| crystal | space group | case | method | remark | result | experiment |
|---|---|---|---|---|---|---|
| rhombohedral PdSrH₆ | R-3m | - | MACE-MPA-0+D3(BJ) (machine-learned potential) | - | elastic constant C44 28.40 GPa; Poisson's ratio (Hill average) 0.260; longitudinal speed of sound in a polycrystal 4.383 km/s; transverse speed of sound in a polycrystal 2.495 km/s; elastic Debye temperature 384.9 K | - |
| tetragonal Cu₂MoTi₅ | I4/mmm | - | MACE-MPA-0 (machine-learned potential) | - | elastic constant C44 45.32 GPa; Poisson's ratio (Hill average) 0.346; longitudinal speed of sound in a polycrystal 5.068 km/s; transverse speed of sound in a polycrystal 2.456 km/s; elastic Debye temperature 329.0 K | - |
| tetragonal Ga₃Ir₄FeLa₂ | P-4m2 | - | PET-OMat-S (machine-learned potential) | not the ground state | elastic constant C44 33.17 GPa; Poisson's ratio (Hill average) 0.379; longitudinal speed of sound in a polycrystal 3.918 km/s; transverse speed of sound in a polycrystal 1.731 km/s; elastic Debye temperature 218.2 K | - |
| trigonal Ga₂PdPt₃Y₂ | P3m1 | - | MACE-MPA-0 (machine-learned potential) | - | elastic constant C44 47.47 GPa; Poisson's ratio (Hill average) 0.324; longitudinal speed of sound in a polycrystal 4.031 km/s; transverse speed of sound in a polycrystal 2.057 km/s; elastic Debye temperature 256.4 K | - |
| hexagonal SnNiPd | P-62m | - | MACE-MPA-0 (machine-learned potential) | - | elastic constant C44 54.29 GPa; Poisson's ratio (Hill average) 0.377; longitudinal speed of sound in a polycrystal 4.377 km/s; transverse speed of sound in a polycrystal 1.944 km/s; elastic Debye temperature 259.9 K | - |
| trigonal Al₃CuCo₂ | P3m1 | - | SevenNet-0 (machine-learned potential) | - | elastic constant C44 28.11 GPa; Poisson's ratio (Hill average) 0.358; longitudinal speed of sound in a polycrystal 5.492 km/s; transverse speed of sound in a polycrystal 2.584 km/s; elastic Debye temperature 363.4 K | - |
| trigonal TaSiC₂ | P3m1 | - | PET-MAD-S 1.6 (machine-learned potential) | - | elastic constant C44 77.39 GPa; Poisson's ratio (Hill average) 0.297; longitudinal speed of sound in a polycrystal 6.526 km/s; transverse speed of sound in a polycrystal 3.505 km/s; elastic Debye temperature 505.4 K | - |
| tetragonal Ag₃Pt₄ | I4/mmm | - | SevenNet-l3i5 (machine-learned potential) | - | elastic constant C44 42.93 GPa; Poisson's ratio (Hill average) 0.399; longitudinal speed of sound in a polycrystal 3.820 km/s; transverse speed of sound in a polycrystal 1.565 km/s; elastic Debye temperature 207.1 K | - |
| tetragonal Co₂RhCdC | P4/mmm | - | SevenNet-0 (machine-learned potential) | - | elastic constant C44 38.06 GPa; Poisson's ratio (Hill average) 0.344; longitudinal speed of sound in a polycrystal 5.335 km/s; transverse speed of sound in a polycrystal 2.601 km/s; elastic Debye temperature 379.2 K | - |
| tetragonal HgIrBa₂N | P4/mmm | - | MACE-MPA-0 (machine-learned potential) | - | elastic constant C44 14.50 GPa; Poisson's ratio (Hill average) 0.295; longitudinal speed of sound in a polycrystal 2.864 km/s; transverse speed of sound in a polycrystal 1.544 km/s; elastic Debye temperature 169.2 K | - |
| cubic Al₂NiPt | Fm-3m | - | LDA | - | elastic constant C44 112.5 GPa; Poisson's ratio (Hill average) 0.376 | - |
| tetragonal CuRh₂Zr | I4/mmm | - | SevenNet-0 (machine-learned potential) | - | elastic constant C44 47.92 GPa; Poisson's ratio (Hill average) 0.457; longitudinal speed of sound in a polycrystal 4.800 km/s; transverse speed of sound in a polycrystal 1.351 km/s; elastic Debye temperature 184.3 K | - |
| tetragonal Fe₇Si | I4/mmm | - | PET-OMat-S (machine-learned potential) | - | elastic constant C44 125.0 GPa; Poisson's ratio (Hill average) 0.274; longitudinal speed of sound in a polycrystal 5.863 km/s; transverse speed of sound in a polycrystal 3.271 km/s; elastic Debye temperature 484.3 K | - |
| tetragonal Al₅Mn₂Mo | I4/mmm | - | SevenNet-l3i5 (machine-learned potential) | - | elastic constant C44 59.13 GPa; Poisson's ratio (Hill average) 0.359; longitudinal speed of sound in a polycrystal 6.296 km/s; transverse speed of sound in a polycrystal 2.956 km/s; elastic Debye temperature 411.6 K | - |
| KNaSr2Cl6 | R3 | - | PET-OMAD-S (machine-learned potential) | - | elastic constant C44 9.44 GPa; Poisson's ratio (Hill average) 0.348; longitudinal speed of sound in a polycrystal 3.562 km/s; transverse speed of sound in a polycrystal 1.719 km/s; elastic Debye temperature 184.3 K | - |
| tetragonal AuCoMn₂Sb₂ | P-4m2 | - | MACE-MPA-0 (machine-learned potential) | - | elastic constant C44 38.74 GPa; Poisson's ratio (Hill average) 0.337; longitudinal speed of sound in a polycrystal 4.128 km/s; transverse speed of sound in a polycrystal 2.046 km/s; elastic Debye temperature 254.4 K | - |
| Ta3PdIr2 | P4/mmm | - | MACE-MPA-0 (machine-learned potential) | - | elastic constant C44 101.8 GPa; Poisson's ratio (Hill average) 0.330; longitudinal speed of sound in a polycrystal 4.612 km/s; transverse speed of sound in a polycrystal 2.323 km/s; elastic Debye temperature 305.9 K | - |
| SrPdGe3 | I4mm | - | PET-OMAD-S (machine-learned potential) | - | elastic constant C44 32.73 GPa; Poisson's ratio (Hill average) 0.341; longitudinal speed of sound in a polycrystal 4.049 km/s; transverse speed of sound in a polycrystal 1.987 km/s; elastic Debye temperature 244.0 K | Debye temperature 268 K (polycrystal, calorimetric, low-temperature heat capacity) |
| rhombohedral TiBaP₂ | R-3m | using the BaHfP₂ cell parameters | PET-OMat-S (machine-learned potential) | - | elastic constant C44 41.07 GPa; Poisson's ratio (Hill average) 0.229; longitudinal speed of sound in a polycrystal 4.834 km/s; transverse speed of sound in a polycrystal 2.865 km/s; elastic Debye temperature 324.3 K | - |
| trigonal VZrN₂ | P3m1 | - | PET-OMat-S (machine-learned potential) | - | elastic constant C44 153.3 GPa; Poisson's ratio (Hill average) 0.282; longitudinal speed of sound in a polycrystal 7.601 km/s; transverse speed of sound in a polycrystal 4.188 km/s; elastic Debye temperature 634.4 K | - |
| tetragonal Mo₈Al | I4/mmm | - | PET-OMat-S (machine-learned potential) | - | elastic constant C44 93.72 GPa; Poisson's ratio (Hill average) 0.312; longitudinal speed of sound in a polycrystal 6.194 km/s; transverse speed of sound in a polycrystal 3.239 km/s; elastic Debye temperature 431.3 K | - |
| tetragonal Al₂CaTe₄ | I422 | - | PET-OMat-S (machine-learned potential) | - | elastic constant C44 17.27 GPa; Poisson's ratio (Hill average) 0.312 | - |
| tetragonal Ag₄AuNi | P4/mmm | - | PET-OMat-S (machine-learned potential) | - | elastic constant C44 22.97 GPa; Poisson's ratio (Hill average) 0.452 | - |
| rhombohedral Sn₆CuPd | R-3 | - | MACE-MPA-0 (machine-learned potential) | - | elastic constant C44 9.61 GPa; Poisson's ratio (Hill average) 0.438; longitudinal speed of sound in a polycrystal 2.836 km/s; transverse speed of sound in a polycrystal 0.944 km/s; elastic Debye temperature 110.1 K | - |